We ran DFT (PBEsol) on PdAs2O6 (P-31m) and found that its mass per unit volume is 6.175 g/cm³, its mean distance to the closest neighbouring atom is 1.896 Å, its length of lattice vector a is 4.881 Å, its c lattice constant is 4.591 Å and its mean distance d_avg of the 6 nearest atoms from the Pd site is 2.194 Å. As measured, it has a = 4.817 Å (5 K, neutron powder diffraction).
When Dy₃AlN (Pm-3m, No. 221) is calculated with DFT (PBEsol), the mass per unit volume is 8.311 g/cm³, the mean distance to the closest neighbouring atom is 2.559 Å, the length of lattice vector a is 4.726 Å and the mean distance d_avg of the 2 nearest atoms from the Dy site is 2.363 Å. In the lab, it shows a = 4.751 Å (X-ray powder diffraction).
We ran DFT (PBEsol) on TaZrTi₂Si₄ (Pm, No. 6) and found that its mass per unit volume is 6.492 g/cm³, its mean distance to the closest neighbouring atom is 2.503 Å, its length of lattice vector a is 5.063 Å, its unit-cell parameter b is 3.681 Å, its c lattice constant is 6.592 Å and its interaxial angle β in the conventional cell is 90.63 degrees.
We ran r2SCAN meta-GGA on AgAlTe₂O₈ (P2/c, No. 13) and found that its mass per unit volume is 6.169 g/cm³, its mean distance to the closest neighbouring atom is 1.909 Å, its length of lattice vector a is 10.08 Å, its unit-cell parameter b is 5.536 Å, its c lattice constant is 5.008 Å and its interaxial angle β in the conventional cell is 93.25 degrees.
When MgGeO₂ (P4mm, No. 99) is calculated with rev-vdW-DF2, the mass per unit volume is 3.493 g/cm³, the mean distance to the closest neighbouring atom is 2.037 Å, the length of lattice vector a is 3.871 Å, the c lattice constant is 12.27 Å and the mean distance d_avg of the 4 nearest atoms from the Ge site is 2.148 Å.
We ran PBE+D3(BJ) on ReMoS₂Se₂ (P3m1, No. 156) and found that its mass per unit volume is 7.718 g/cm³, its mean distance to the closest neighbouring atom is 2.437 Å, its length of lattice vector a is 3.181 Å, its c lattice constant is 12.38 Å and its mean distance d_avg of the 6 nearest atoms from the Re site is 2.470 Å.
We ran PBE+D3(BJ) on 3R-TaS2 (R3m) and found that its mass per unit volume is 7.247 g/cm³, its mean distance to the closest neighbouring atom is 2.466 Å, its length of lattice vector a is 3.300 Å, its c lattice constant is 17.86 Å and its mean distance d_avg of the 6 nearest atoms from the Ta site is 2.467 Å. As measured, it has a = 3.32, c = 17.9 Å (3R). As measured, TaS2 (hexagonal, P63/mmc) has a density of 6.86 g/cm³.
When TaNbN₂ (Cm, No. 8) is calculated with DFT (PBE), the mass per unit volume is 11.46 g/cm³, the mean distance to the closest neighbouring atom is 2.231 Å, the length of lattice vector a is 10.24 Å, the unit-cell parameter b is 5.912 Å, the c lattice constant is 7.723 Å and the interaxial angle β in the conventional cell is 131.5 degrees.
When WSiC₂ (R3m, No. 160) is calculated with DFT (PBE), the mass per unit volume is 8.328 g/cm³, the mean distance to the closest neighbouring atom is 1.938 Å, the length of lattice vector a is 3.109 Å, the c lattice constant is 16.86 Å and the mean distance d_avg of the 4 nearest atoms from the W site is 2.063 Å.
We ran DFT (PBE) on Ag₂CuSn (Pm, No. 6) and found that its mass per unit volume is 9.225 g/cm³, its mean distance to the closest neighbouring atom is 2.818 Å, its length of lattice vector a is 5.125 Å, its unit-cell parameter b is 4.675 Å, its c lattice constant is 5.982 Å and its interaxial angle β in the conventional cell is 91.38 degrees.
We ran DFT (PBEsol) on cubic GaSb (+3% biaxial strain in the (001) plane) and found that its mass per unit volume is 5.416 g/cm³, its mean distance to the closest neighbouring atom is 2.674 Å, its shortest Ga nearest-neighbour distance is 2.674 Å, its first-shell Ga bond distance (max.) is 2.674 Å and its (001) out-of-plane strain is -2.917 %. When unstrained GaSb (F-43m) is measured, the density is 5.6137 g/cm³ (single crystal, 298 K).
We ran DFT (PBE) on Pt2Co2GeSi3 (Pm) and found that its mass per unit volume is 9.950 g/cm³, its mean distance to the closest neighbouring atom is 2.319 Å, its length of lattice vector a is 5.344 Å, its unit-cell parameter b is 3.434 Å, its c lattice constant is 6.046 Å and its interaxial angle β in the conventional cell is 90.64 degrees.